trigonal Au₂Pt (space group P3̄m1) was studied in DFT (r2SCAN), where its net magnetization equals 0.00 μB/atom.

tetragonal In₂CdRu (space group P4₂/mnm) was studied in r2SCAN+rVV10, where its mean atomic volume equals 21.8 Å^3/atom.

tetragonal ordered Mg₁.₅Hg₀.₅Au (space group P4/mmm) was studied in DFT (r2SCAN), where its formation energy from the elements equals -0.49 eV per atom.

tetragonal AuCuCs₂Br₆ (space group I4/mmm) was studied in r2SCAN+rVV10, where its modulus of rigidity (G) equals 11 GPa and its E-modulus equals 27 GPa.

A hydrogen interstitial defect (Hᵢ) in baddeleyite-type niobium(V) oxynitride was studied in the study of a defect in HSE06 (with r2SCAN+rVV10's lattice and size correction), where its H⁺ interstitial formation energy at the valence band edge with respect to gas-phase H₂ (HSE06 hybrid functional) equals -0.92 eV.

Within DFT (r2SCAN), Ca7Pd8GaTe8O48 (space group P1) is found to have a formation energy from the elements of -1.44 eV per atom.

Within DD-r2SCANH with spin-orbit coupling, tetragonal GaCd₂AgTe₄ (space group I4̄) is found to have a calculated energy gap of 1.14 eV.

monoclinic Ti₈Si (space group C2/m) (without spin polarization) was studied in DFT (r2SCAN), where its mean atomic volume equals 16.1 Å^3/atom.

Within DFT (r2SCAN), hexagonal InSc₄N₃ (space group P6₃/mmc) is found to have a {0001} Wulff area fraction of 15.9 %.

Be7Cd8SnGe16P32 (space group I-4) was studied in HSEsol, where its crystallographic density Dx equals 4.24 g cm⁻³ and its decomposition energy (negative if stable) equals 74 meV per atom.

Within DD-r2SCANH with spin-orbit coupling, melilite-type MgCa₂Ge₂O₇ is found to have a smallest vertical gap relative to the band gap Eg, both from DD-r2SCANH of 0.10 eV.

NbTeSe (space group P21/m) was studied in r2SCAN+rVV10, where its incompressibility equals 44 GPa.

A sulfur interstitial defect (Sᵢ) in cubic NiCo₇Si₁₆ (space group Fm3̄m) was studied in DFT (r2SCAN) (remark: with one Co atom pushed out of its site), where its ΔV_rel(S_i) equals 18.2 Å3.

triclinic MnCu₇Sr₁₆O₂₈ (space group P1) was studied in r2SCAN+U, where its calculated energy gap equals 0.99 eV.

Within DFT (r2SCAN), a (131)-oriented orthorhombic AlLa₃S₆ surface (space group Cmc2₁) is found to have a surface energy per unit area of 0.64 J/m².

Hf3Ge2 (space group P4/mbm) was studied in DFT (PBEsol), where its mean atomic volume equals 18.3 Å^3/atom.

Within DFT (r2SCAN), a (411)-oriented tetragonal Pt₈V surface (space group I4/mmm) is found to have a surface energy per unit area of 1.95 J/m².

monoclinic Ti₂Sc₂O₇ (space group C2/m) was studied in DFT (r2SCAN), where its elongation ratio of the Wulff shape equals 1.01, its flatness of the Wulff construction equals 1.08, its surface area fraction of the dominant form on the equilibrium crystal shape equals 30 %, its average surface energy of the equilibrium crystal shape equals 1.116 J/m², its E_form (5 nm NP) equals -3.443 eV per atom and its Wulff crystal sphericity equals 0.93.

A neutral indium vacancy defect (VIn) in orthorhombic InBa₂O (space group Cmcm) was studied in r2SCAN+rVV10, where its ΔM_tot per vacancy equals 0.00 μ_B.

Within r2SCAN+rVV10, orthorhombic Al₄Cu₂LaSi (space group Pmm2) is found to have a modulus of rigidity (G) of 61 GPa and an E-modulus of 152 GPa.

Within DFT (r2SCAN), the (101) surface of CaZr2Ir2 (space group I4/mmm) is found to have a vacuum work function of 2.83 eV.

trirutile-type nickel tantalate was studied in r2SCAN+rVV10, where its crystallographic density Dx equals 8.52 g cm⁻³, its decomposition energy (negative if stable) equals -31 meV per atom and its crystal binding energy relative to isolated atoms equals 7.04 eV per atom.

a (001)-oriented monoclinic Ti₃Ba₃O₈ surface (space group C2/m) was studied in RPBE (remark: on (001), next to Ba, O and Ti), where its dissociative adsorption barrier of gas-phase H₂ (RPBE) equals 0.67 eV, its transition-state energy ETS for dissociative adsorption of H₂ with the RPBE functional equals 0.67 eV and its RPBE energy of H₂ fragments coadsorbed on neighboring sites equals 0.22 eV.

Within DFT (PBEsol), orthorhombic VTi₃C₄ (space group Cmmm) is found to have a mean atomic volume of 9.6 Å^3/atom.

a (331)-oriented cubic GaVCo₂ surface (space group Fm3̄m) was studied in DFT (r2SCAN), where its vacuum work function equals 4.17 eV.

Within DFT (r2SCAN), Mg15Hf48AuN16 (space group Fmm2) is found to have a mean atomic volume of 17.7 Å^3/atom.

Within r2SCAN, against HSE06's band edges, a calcium-for-yttrium substitution (CaY) in yttrium aluminium monoclinic (Y₄Al₂O₉) is found to have a depth of the defect's deepest level from the nearer band edge of 1.34 eV and a dopant acceptor level above the VBM of 1.34 eV.

A15 trichromium silicide (without spin polarization) was studied in DFT (r2SCAN), where its mean atomic volume equals 11.2 Å^3/atom. In experiments on Cr3Si (Pm-3n), the volume is 11.81 Å³/atom (diffraction).

monoclinic RuPrBa₂O₆ (space group C2/m) was studied in hybrid DFT (HSE06) (remark: 4f levels left out), where its calculated energy gap equals 2.36 eV.

Within DFT (r2SCAN), tetragonal AlCu₂BS₄ (space group I4̄) is found to have a mean atomic volume of 16.1 Å^3/atom.

Within DFT (r2SCAN), tetragonal SnInCuSe₄ (space group I4̄) is found to have a crystallographic density Dx of 5.37 g cm⁻³, a decomposition energy (negative if stable) of 6 meV per atom and a crystal binding energy relative to isolated atoms of 3.31 eV per atom. Measurements on SnInCuSe4 (tetragonal) find a density of 5.58 g/cm³ (calculated from X-ray cell).

orthorhombic HgMg₂S₃ (space group Fdd2) was studied in a fit to the RPA's screening (on r2SCAN's bands), where its screening wave vector equals 1.19 Å⁻¹.